First-principles data

Crystal  Space group  System  Method  Remark  Result  measured
Si4TaTi  F222, #22  [100] axis strained uniaxially by -1.6%  PBE  -  mean density of states in a window of roughly ±0.2 eV centred on E_F 0.274 states/eV per atom; strain energy E_s 4.224 meV per atom; σ_uniaxial (tensile > 0) -5.673 GPa  -
Al2CCdGe  P3m1, #156  using the MgAl2CGe cell parameters  PBEsol  -  mean density of states in a window of roughly ±0.2 eV centred on E_F 0.219 states/eV per atom  -
C5Hf2Ti3  R-3m, #166  (0001)-plane biaxial strain: +1%  r2SCAN  -  mean density of states in a window of roughly ±0.2 eV centred on E_F 0.137 states/eV per atom; strain energy E_s 3.751 meV per atom; direction-averaged in-plane stress σ_ip (positive for tension) 5.455 GPa  -
IrCuAl6  P-6m2  -  PBE  -  mean density of states in a window of roughly ±0.2 eV centred on E_F 0.339 states/eV per atom  -
Rb (rubidium)  Fm-3m, #225  -  PBE+D3(BJ)  -  mean density of states in a window of roughly ±0.2 eV centred on E_F 0.897 states/eV per atom; mean Fermi speed 7.179 10⁵ m/s  -
Ag3Ni3Sn2  P4mm, #99  under 2 GPa  r2SCAN  -  mean density of states in a window of roughly ±0.2 eV centred on E_F 0.529 states/eV per atom  -
PbTe2Zn  R-3m, #166  -  LDA  -  mean density of states in a window of roughly ±0.2 eV centred on E_F 0.179 states/eV per atom; mean Fermi speed 6.226 10⁵ m/s; modulus of rigidity (Hill average) 25.62 GPa; Young's modulus (Voigt–Reuss–Hill average) 67.73 GPa; second-order elastic constant C11 89.51 GPa; second-order elastic constant C12 45.93 GPa  -
Al6TaTi  Cmmm, #65  -  r2SCAN  -  mean density of states in a window of roughly ±0.2 eV centred on E_F 0.273 states/eV per atom  -
GeSe3Sr  R32, #155  -  PBE  doubtful  mean density of states in a window of roughly ±0.2 eV centred on E_F 0.307 states/eV per atom  -
CN2Zr4  I4/mmm, #139  [110] axis strained uniaxially by +2%  PBEsol  -  mean density of states in a window of roughly ±0.2 eV centred on E_F 0.522 states/eV per atom; strain energy E_s 4.118 meV per atom; σ_uniaxial (tensile > 0) 4.833 GPa  -
MoReS3Se  P3m1, #156  (0001)-plane biaxial strain: -1.5%  PBE+D3(BJ)  -  mean density of states in a window of roughly ±0.2 eV centred on E_F 0.331 states/eV per atom; strain energy E_s 4.548 meV per atom; direction-averaged in-plane stress σ_ip (positive for tension) -3.075 GPa  -
MoRu  P-3m1  -  vdW-DF-cx  -  mean density of states in a window of roughly ±0.2 eV centred on E_F 0.914 states/eV per atom; mean Fermi speed 4.431 10⁵ m/s  -
B3N5Sb2  R3m, #160  -  r2SCAN  -  mean density of states in a window of roughly ±0.2 eV centred on E_F 0.267 states/eV per atom  -
NbRu2Ti  P4/mmm, #123  (001)-plane biaxial strain: +1%  WC  -  mean density of states in a window of roughly ±0.2 eV centred on E_F 0.907 states/eV per atom; mean Fermi speed 3.448 10⁵ m/s  -
Ni3Pd2PtSi3  Pm, #6  (001)-plane biaxial strain: -1%  optB88-vdW  -  mean density of states in a window of roughly ±0.2 eV centred on E_F 0.238 states/eV per atom; strain energy E_s 1.399 meV per atom; direction-averaged in-plane stress σ_ip (positive for tension) -1.690 GPa  -
As2CoMnSr  I-4m2, #119  (001)-plane biaxial strain: +0.8%  RPBE  -  mean density of states in a window of roughly ±0.2 eV centred on E_F 0.590 states/eV per atom  -
HfTiB4  P6/mmm  -  WC  -  mean density of states in a window of roughly ±0.2 eV centred on E_F 0.124 states/eV per atom  -
Sr2RuNbO6  P4/mmm  -  PBE  -  mean density of states in a window of roughly ±0.2 eV centred on E_F 0.243 states/eV per atom; highest spin magnetic moment among all atomic sites 0.663 Bohr magnetons  -
Cd3In2  P-3m1, #164  -  r2SCAN  -  mean density of states in a window of roughly ±0.2 eV centred on E_F 0.377 states/eV per atom  -
C2NbV  P-6m2, #187  -  PBE  -  mean density of states in a window of roughly ±0.2 eV centred on E_F 0.778 states/eV per atom; mean Fermi speed 2.902 10⁵ m/s; spin polarisation near the Fermi level 4.63 %; highest spin magnetic moment among all atomic sites 0.414 Bohr magnetons  -
CoH3Sn  Cmcm, #63  -  rev-vdW-DF2  -  mean density of states in a window of roughly ±0.2 eV centred on E_F 0.442 states/eV per atom  -
GePd6Si2  P-62m, #189  -  PBE  -  mean density of states in a window of roughly ±0.2 eV centred on E_F 0.236 states/eV per atom  -
Ga2PSb  R3m, #160  under 2 GPa  PBEsol  doubtful  mean density of states in a window of roughly ±0.2 eV centred on E_F 0.037 states/eV per atom  -
As2LaRh2  P4/nmm, #129  (001)-plane biaxial strain: -0.75%  PBE  -  mean density of states in a window of roughly ±0.2 eV centred on E_F 0.668 states/eV per atom; strain energy E_s 1.107 meV per atom; direction-averaged in-plane stress σ_ip (positive for tension) -1.192 GPa  -
AuCu2In  F-43m, #216  under 4 GPa  PBEsol  -  mean density of states in a window of roughly ±0.2 eV centred on E_F 0.258 states/eV per atom; mean Fermi speed 12.96 10⁵ m/s  -
HfSi4TaTi2  Pmmm, #47  -  r2SCAN  -  mean density of states in a window of roughly ±0.2 eV centred on E_F 0.522 states/eV per atom  -
AlSe4Ta  P-6m2, #187  -  r²SCAN+rVV10  -  mean density of states in a window of roughly ±0.2 eV centred on E_F 0.973 states/eV per atom  -
FeB (iron monoboride)  Pnma, #62  -  PBEsol  -  mean density of states in a window of roughly ±0.2 eV centred on E_F 0.792 states/eV per atom; spin polarisation near the Fermi level -77.55 %; highest spin magnetic moment among all atomic sites 1.161 Bohr magnetons  ordered moment = 1.1 μB (for Fe, 4 K, magnetisation)
HfSi4Ta3  Pm, #6  -  PBE  -  mean density of states in a window of roughly ±0.2 eV centred on E_F 0.500 states/eV per atom  -
CuSnO2  P4mm  -  PBE+D3(BJ)  -  mean density of states in a window of roughly ±0.2 eV centred on E_F 0.440 states/eV per atom; mean Fermi speed 3.328 10⁵ m/s  -
awaruite (FeNi3)  -  -  PBE  -  mean density of states in a window of roughly ±0.2 eV centred on E_F 0.736 states/eV per atom; mean Fermi speed 3.002 10⁵ m/s; spin polarisation near the Fermi level -57.92 %; highest spin magnetic moment among all atomic sites 2.864 Bohr magnetons  ordered moment = 2.97 μB (Cu3Au type (L1_2), for Fe, 298 K, neutron diffraction and magnetization)
Si3V  Pm-3n, #223  using the VGe3 cell parameters  PW91  -  mean density of states in a window of roughly ±0.2 eV centred on E_F 0.544 states/eV per atom; spin polarisation near the Fermi level -42.28 %; highest spin magnetic moment among all atomic sites 1.373 Bohr magnetons  -